Simulation summary

## Be in P63/mmc
r2SCAN+D3(BJ) results
volume: 8 Å³/atom
measured: volume 8.11 Å³/atom (diffraction)